First-principles data

## K2InGaO4 (I-4)
DFT (r2SCAN) results
average Bader charge of K: 0.84 e
average Bader charge of In: 1.81 e
average Bader charge of Ga: 1.89 e
average Bader charge of O: -1.35 e

## rhombohedral Bi6PbTe10 (R-3m)
r²SCAN+rVV10 results
V/N: 34.9 Å³/atom
measured: volume = 33.75 Å³/atom (diffraction)

## tetragonal TaK2CsPo4 (I-42m)
r²SCAN shifted to the HSE06 gap+SOC results
refractive index at 589 nm (E ⊥ c): 2.93
refractive index for 589 nm light polarised parallel to the c-axis: 2.83

## Ba3Ce2ZrAs6 (C2/m)
r²SCAN+rVV10 results
per-atom electron population of the occupied As(4s) states: 1.6
occupied As 4s band center relative to the valence band maximum: -9.42 eV
per-atom electron population of the occupied As(4p) states: 4.1
occupied As 4p band center relative to the valence band maximum: -1.44 eV

## orthorhombic InPt2Y (Amm2)
DFT (r2SCAN) results
colour parameter L*: 78
redness (a*): 6
CIE b*: 3
C*ab: 7

## triclinic ScBiS2 (P1)
r²SCAN+rVV10 results
electron effective mass at 13° from the a axis: 0.30 m₀
me* at 14° from the (010) plane normal: 0.55 m₀
electron effective mass at 7° from the normal to the ab plane: 1.7 m₀

## tetragonal Zn9Cu2Ba (I41/amd)
DFT (r2SCAN) results
ε2^inter(0.5 eV): 101
ε2^inter(0.75 eV): 60
ε2^inter(1 eV): 41
ε2^inter(1.25 eV): 38
ε2^inter(1.5 eV): 41
ε2^inter(2 eV): 34

## orthorhombic Pt3Pd3Hf2 (Pmmm)
DFT (r2SCAN) results
bare intraband plasma frequency ħω_p: 2.41 eV
lowest of the three principal unscreened plasma energies: 2.33 eV
lowest plasmon energy: 21.70 eV
solar energy absorption of an opaque layer: 45 %
visible light transmittance of a 10 nm film: 9 %
width of the energy range where the principal components of Re ε differ in sign: 0.00 eV

## monoclinic TaMnLi4O6 (C2)
r²SCAN+U results
energy separation between the spin-up and spin-down valence band maxima: 1.82 eV
spin splitting between the conduction band edges: 1.24 eV

## orthorhombic ordered Hf0.5Zr0.5Si (Pmc21)
hybrid DFT (HSE06) results
calculated Eg: 0.00 eV

## RbGdTe2 (R-3m)
hybrid DFT (HSE06) results
calculated minimum direct band gap: 2.10 eV
calculated E_gap with SO coupling: 1.71 eV

## triclinic C12H30Cl2N2NiO6 (P-1)
r²SCAN+rVV10 results
electron mass 2° off the [111] direction: 27 m₀

## Tl3CdPu2S6 (C2/m)
r²SCAN+rVV10 results
E_form: -1.20 eV atom⁻¹

## tetragonal GaNi9V2 (P4/mmm)
DFT (r2SCAN) results
ħω_p: 2.45 eV
rms Fermi velocity ⟨v_F²⟩^(1/2): 1.90 ×10⁵ m/s
electrical resistivity times electron MFP: 19.1 ×10⁻¹⁶ Ω m²
minimum plasma frequency: 1.89 eV
maximum plasma frequency: 2.68 eV
electrical resistivity times electron mean free path (ρ·λ) for transport along the best axis: 15.4 ×10⁻¹⁶ Ω m²

## tetragonal Tl2NaPSe4 (I-42m)
r²SCAN+rVV10 results
valence-band separation Ev1 − Ev2: 0.35 eV

## orthorhombic Ni2TaP (Pnma)
DFT (r2SCAN) results
ħω_p: 1.58 eV
rms Fermi velocity ⟨v_F²⟩^(1/2): 2.55 ×10⁵ m/s
electrical resistivity times electron MFP: 55.7 ×10⁻¹⁶ Ω m²
minimum plasma frequency: 1.48 eV
maximum plasma frequency: 1.67 eV
electrical resistivity times electron mean free path (ρ·λ) for transport along the best axis: 47.9 ×10⁻¹⁶ Ω m²

## monoclinic PdNi2Co3 (C2/m)
DFT (r2SCAN) results
μ_0M_s: 1.25 T
degree of spin polarisation at the Fermi energy: -67 %

## RbMnBeAs2 (I-4m2)
DFT (r2SCAN) results
V/N: 23.0 Å³/atom

## tetragonal AgCoTi4 (P4/mmm)
DFT (r2SCAN) results
E_form: -0.16 eV atom⁻¹

## monoclinic AcLaNa2Te4 (P2/m)
r²SCAN+rVV10 results
calculated minimum direct band gap with spin-orbit coupling: 1.63 eV

## tetragonal Ga2Rh4CoMn (P4/mmm)
DFT (r2SCAN) results
total magnetic moment per atom: 0.99 μB per atom

## monoclinic C6H6ClNO2S (Cc)
r²SCAN+rVV10 results
me* (2° from [001]): 3.0 m₀
electron mass in a direction 2° away from the perpendicular to the b–c plane: 31 m₀

## NaLaMgWO6 (C2/m)
DFT (r2SCAN) results
m*h,b: 3.0 m₀
hole eff. mass (11° from c): 3.6 m₀
mh at 11° to the (100) plane normal: 7.2 m₀

## orthorhombic TiCsI2Cl (Cmcm)
r²SCAN+U+rVV10 results
distance to the convex hull: 0.0 meV/atom
D_calc: 4.31 g/cm³
formation enthalpy with spin-orbit coupling: -1.604 eV atom⁻¹

## HgZn3Se4 (Pmn21)
r²SCAN+rVV10 results
elastic shear modulus: 23.9 GPa
modulus of elasticity in tension: 63.8 GPa
ν: 0.33
D_calc: 6.19 g/cm³
K: 63.5 GPa
A^U: 0.28

## cubic BAs (F-43m)
DFT (r2SCAN) results
bulk modulus: 141 GPa
measured: bulk modulus = 142 GPa (cubic, single crystal)

## hexagonal PtRhCo6 (P-6m2)
DFT (r2SCAN) results
density of states at the Fermi level: 0.81 per eV per atom

## orthorhombic Al4PdLa (Cmcm)
DFT (r2SCAN) results
Bader volume averaged over La sites: 22.4 Å³
Bader volume averaged over Pd sites: 31.8 Å³
Bader volume averaged over Al sites: 15.7 Å³

## Co2Ni3Ir (Cmmm)
DFT (r2SCAN) results
DOS at the Fermi level (SOC included): 0.60 per eV per atom
atomization energy per atom with SOC: 4.90 eV atom⁻¹

## rhombohedral Al7Co2Y3 (R-3m)
DFT (r2SCAN) results
yttrium 4d density of states at the Fermi energy per eV per yttrium atom: 0.86
cobalt 3d density of states at the Fermi energy per eV per cobalt atom: 0.96
aluminum 3p density of states at the Fermi energy per eV per aluminum atom: 0.26

## triclinic C11H9Cl2NO6 (P-1)
hybrid DFT (HSE06) results
calculated minimum direct band gap: 2.31 eV
calculated E_gap with SO coupling: 2.29 eV

## η-Co6W6C
DFT (r2SCAN) results
elastic shear modulus: 118 GPa
modulus of elasticity in tension: 312 GPa
ν: 0.32
D_calc: 15.1 g/cm³
K: 293 GPa
A^U: 0.11